Computed values

Measurements on Zn2GeO4 (R-3) find a volume of 13.41 Å³/atom (diffraction). At the revPBE+D3 level, Zn2GeO4 (R-3) shows a V/N of 13.7 Å^3/atom. Experiment gives NV (Fm-3m) a formation enthalpy of -220 kJ/mol. At the PBE+D3 level, δ-NV shows an enthalpy of formation of -1.08 eV per atom. According to vdW-DF3-opt2, Ag₂Sc (I4/mmm) has a V/N of 18.4 Å^3/atom. According to r²SCAN+D3, La2ZrS5 (Pnma) has a theoretical direct band gap of 1.42 eV. As measured, MoSi2 (I4/mmm) has a shear modulus of 166.5 GPa (tetragonal, about 96% dense, 6.041 g/cc), a Young's modulus of 440 GPa (at room temperature), a Poisson's ratio of 0.165 (tetragonal), a C11 of 410 GPa (C11b, single crystal, 0 K values), a C12 of 115 GPa (C11b, single crystal, 0 K values) and a C13 of 83.8 GPa. According to vdW-DF2, alpha-MoSi₂ has a shear modulus (isotropic average) of 152 GPa, an effective isotropic Young modulus Y of 347 GPa, an isotropic Poisson ratio ν of 0.141, a c11 of 330 GPa, a c12 of 73.9 GPa and a c13 of 61.0 GPa. In experiments on TlSe (I4/mcm), the volume is 28.02 Å³/atom (diffraction). At the r²SCAN level, tetragonal TlSe (I4/mcm) shows a V/N of 29.4 Å^3/atom. Measurements on O3SrZr (Pnma) find a formation enthalpy of -1767.3 kJ/mol (298 K). According to optB88-vdW, orthorhombic perovskite O₃SrZr (Pnma) has an enthalpy of formation of -3.62 eV per atom. As measured, F2HK (I4/mcm) has a formation enthalpy of -219.98 kcal/mol (298 K). According to MACE-MPA-0 (a learned potential that was trained on PBE), at its own relaxed structure and not DFT's, α-F₂HK (I4/mcm) has an enthalpy of formation of -2.28 eV per atom. As measured, WB2 (P63/mmc) has a bulk modulus of 349 GPa (powder, ultrasonic). According to GGA-PBEsol, hP12-WB2 (P63/mmc) has a bulk modulus of 338 GPa. According to r²SCAN, orthorhombic As₂BaZn₂ has an enthalpy of formation of -0.84 eV per atom. In experiments on As2Zn (P21/c), the band gap is 0.92 eV. At the B3LYP level, monoclinic As₂Zn shows a theoretical direct band gap of 1.16 eV. Experimentally, RbCl (Fm-3m) has a highest zone-centre phonon of 118 cm⁻¹ (film, far-infrared transmission). According to PET-MAD, harmonic, on a structure that the potential relaxed and DFT didn't, rock-salt RbCl (Fm-3m) (remark: without LO-TO splitting) has a highest optical phonon frequency at Γ of 119 1/cm. Measurements on Eu3Fe5O12 (Ia-3d) find a bulk modulus of 155 GPa (garnet, single crystal, 298 K, from single-crystal stiffnesses). At the GGA-PBE level, Eu3Fe5O12 (Ia-3d) shows a bulk modulus of 127 GPa. In experiments on Cs2Hg3S4 (Ibam), the band gap is 2.81 eV (direct). At the r²SCAN+D3 level, Cs₂Hg₃S₄ (Ibam) shows a theoretical VBM–CBM gap of 2.30 eV. At the AM05 level, Br₃CsMn (P6₃/mmc) shows an enthalpy of formation of -1.17 eV per atom. According to vdW-DF2, Mn₃O₈Ta₂ (I4₁/a) has a μ_spin(Mn) of 4.12 μ_B.